Q: What does PBE+D3(BJ) give for the As_Zn⁰ defect in K4ZnAs2 [#166] (28-atom supercell)?
A: The calculated widest gap near the Fermi level is 0.451 eV and the calculated gap between filled and empty levels is 0.347 eV.

Task: estimate the HSEsol result for TiGeO4 [#65].
Answer: calculated widest gap near the Fermi level 2.836 eV and calculated gap between filled and empty levels 2.836 eV

In the lab, undoped Rb2Te (phase not stated) shows a band gap of 3.3 eV.
Task: estimate the PBEsol result for the S_Te defect in cubic rubidium telluride (1 of 8 replaced).
Answer: calculated widest gap near the Fermi level 1.848 eV and calculated gap between filled and empty levels 1.848 eV

Experiment gives TiHfO4 (orthorhombic, Pbcn) an optical gap of 3.42 eV (nanostructure, nanocrystalline sputtered film, allowed indirect transition, optical transmission).
Q: What does r2SCANh give for TiHfO4 [#216]?
A: The calculated widest gap near the Fermi level is 5.532 eV and the calculated gap between filled and empty levels is 5.532 eV.

Q: What does LDA give for Sr substituting for Ba in BaH2 [Pnma] (1 in 8)?
A: The calculated widest gap near the Fermi level is 2.305 eV and the calculated gap between filled and empty levels is 2.305 eV.

Q: What does r2SCAN give for the P_i⁰ defect in GaAl5P3As3 [#156] (48-atom supercell) (remark: doubtful: two programs disagree under PBEsol)?
A: The calculated widest gap near the Fermi level is 0.443 eV.

Q: What does r2SCAN give for the Sb_Sn defect in SnGeSi2O8 [#6] (1 of 4 replaced)?
A: The calculated widest gap near the Fermi level is 2.396 eV and the calculated gap between filled and empty levels is 0.000 eV.

Q: What does r2SCAN give for Cd3MgS2Se2 [Cmm2]?
A: The calculated widest gap near the Fermi level is 1.730 eV and the calculated gap between filled and empty levels is 1.730 eV.

Experiment gives ScN (Fm-3m) a band gap of 0.9 eV.
Q: What does r2SCAN+D3(BJ) give for h-ScN [P63/mmc]?
A: The calculated widest gap near the Fermi level is 0.800 eV and the calculated gap between filled and empty levels is 0.800 eV.

Task: estimate the HSE06@PBE result for a neutral O vacancy (next to 1 Mg and 3 Zn) in MgCdZnO3 [P3m1] (24-atom cell).
Answer: calculated widest gap near the Fermi level 0.609 eV and calculated gap between filled and empty levels 0.609 eV

Task: estimate the PBE0 result for a neutral As-on-Ga antisite in In2GaAs3 [Cm] (under -1% of biaxial strain in the (001) plane, 30-atom cell).
Answer: calculated widest gap near the Fermi level 1.771 eV and calculated gap between filled and empty levels 1.771 eV

Q: What does mBJ give for the V_O⁰ defect (site 2 of 8) in SnGeSi6O16 [#5] (24-atom supercell)?
A: The calculated widest gap near the Fermi level is 6.239 eV and the calculated gap between filled and empty levels is 6.239 eV.

Q: What does LAK give for the Al_Si defect in PbSiC2 [#115] (1 of 8 replaced)?
A: The calculated widest gap near the Fermi level is 1.323 eV and the calculated gap between filled and empty levels is 0.000 eV.

Measurements on undoped CuGaO2 (R-3m) find a band gap of 2.55 eV (powder, optical absorption).
Task: estimate the B3LYP result for the V_Ga⁰ defect in delafossite copper gallium oxide (28-atom supercell).
Answer: calculated widest gap near the Fermi level 1.496 eV, calculated gap between filled and empty levels 0.000 eV, net spin moment of the cell 3 μB and largest spin moment on one atom 0.435 μB

As measured, BiNbO4 (Pnna) has an optical gap of 3.08 eV (at an unstated temperature, by diffuse reflectance, on a polycrystal).
Q: What does PBEsol give for Sb substituting for Bi in BiNbO4 [Pnna] (1 in 8)?
A: The calculated widest gap near the Fermi level is 2.896 eV and the calculated gap between filled and empty levels is 2.896 eV.

Task: estimate the HSE06@PBE result for SnGe4SeTe4 [Cm] (remark: doubtful: the k-points may have missed a band edge, or a crossing of bands).
Answer: calculated widest gap near the Fermi level 1.035 eV and calculated gap between filled and empty levels 1.035 eV

Task: estimate the PBEsol result for the P_i⁰ defect in GaAl2PAs2 [#156] (24-atom supercell) (remark: doubtful: the moment doesn't fit the electron count, so bands are partly filled on this k-mesh).
Answer: calculated widest gap near the Fermi level 0.266 eV and calculated gap between filled and empty levels 0.000 eV

Measurements on WO3 (P21/c) find a band gap of 2.72 eV.
Task: estimate the PBE result for cubic tungsten trioxide.
Answer: calculated widest gap near the Fermi level 0.592 eV and calculated gap between filled and empty levels 0.592 eV

Task: estimate the PBE result for the V_In⁰ defect (site 2 of 2) in a sheet of InGaTe2 (36-atom supercell).
Answer: calculated widest gap near the Fermi level 1.005 eV and calculated gap between filled and empty levels 0.000 eV

In experiments on WS2 (P63/mmc), the band gap is 1.35 eV (indirect).
Q: What does HSE06@PBE give for tungstenite (tungsten disulfide) [#194]?
A: The calculated widest gap near the Fermi level is 1.496 eV and the calculated gap between filled and empty levels is 1.496 eV.

Experimentally, undoped CdCr2Se4 (Fd-3m) has a band gap of 1.16 eV (20 K).
Task: estimate the PBE0 result for the Se_i⁰ defect in cadmium chromium selenide spinel (28-atom supercell) (remark: doubtful: the moment doesn't fit the electron count, so bands are partly filled on this k-mesh).
Answer: calculated widest gap near the Fermi level 0.228 eV, calculated gap between filled and empty levels 0.000 eV, net spin moment of the cell 23.5 μB and largest spin moment on one atom 3.200 μB

In the lab, MoWS4 (alloy, P63/mmc) shows a band gap of 1.4 eV (photoluminescence at ambient conditions).
Task: estimate the PBE result for MoWS4 [#187].
Answer: calculated widest gap near the Fermi level 0.819 eV and calculated gap between filled and empty levels 0.819 eV

Experimentally, undoped Al2O3 (hR10, R-3c) has a band gap of 8.7 eV (ceramic, >99% purity).
Task: estimate the mBJ result for the W_Al defect in α-alumina (1 of 16 replaced).
Answer: calculated widest gap near the Fermi level 3.868 eV and calculated gap between filled and empty levels 3.201 eV

Q: What does PBEsol give for a neutral N vacancy (next to 3 Si) in Ge3Si3N8 [P-6] (28-atom cell)?
A: The calculated widest gap near the Fermi level is 2.092 eV and the calculated gap between filled and empty levels is 0.000 eV.